Simulation summary

GGA-PBEsol run on trigonal Zn2SeTe (P3m1) finished: calculated bandgap = 0.4 eV [experiment: ZnSe0.5Te0.5 (alloy, F-43m): band gap = 2.3 eV]
DFT-LDA run on Fe2Ni (Cmme) finished: calculated bandgap = 0.0 eV
GGA-PBE run on Th2S3-type Ti2O3 (Pnma) (remark: doubtful: the gap is so narrow that the bands may be crossed or inverted) finished: calculated bandgap = 0.1 eV [experiment: Ti2O3 (corundum, R-3c): band gap = 0.1 eV (earlier experiment)]
DFT-LDA run on InScTe3 (Cm), sheet, 2 layers finished: calculated bandgap = 0.0 eV
GGA-PBEsol run on hexagonal BaS (P63/mmc), (11-20) slab, 4.4 Å film finished: calculated bandgap = 2.3 eV [experiment: bulk BaS (Fm-3m): band gap = 4.0 eV]
mBJ run on monoclinic InAlGa6N8 (Cm) finished: calculated bandgap = 2.6 eV
HSE06@PBE run on monoclinic Pt2SnS2Se4 (C2) finished: calculated bandgap = 1.3 eV
GGA-PBE run on rhombohedral ZnScInO4 (R3m), (11-20) slab, 8.5 Å film finished: calculated bandgap = 2.0 eV
HSEsol run on monoclinic TiHfAs2Br2 (Pm), free-standing 2D crystal, 1 layer finished: calculated bandgap = 1.9 eV
HSE run on hexagonal BP (P63/mmc), free-standing 2D crystal, 3 layers finished: calculated bandgap = 0.5 eV [experiment: bulk BP (sphalerite): band gap = 2.1 eV (298 K, approximate)]
GGA-PBEsol run on AuSn2 (Fm-3m), (111) surface, 11.6 Å film finished: calculated bandgap = 0.0 eV [experiment: bulk AuSn2 (Pbca): band gap = 0 eV (a metal, no gap)]
GGA-PBEsol run on InSe, free-standing 2D crystal finished: calculated bandgap = 1.5 eV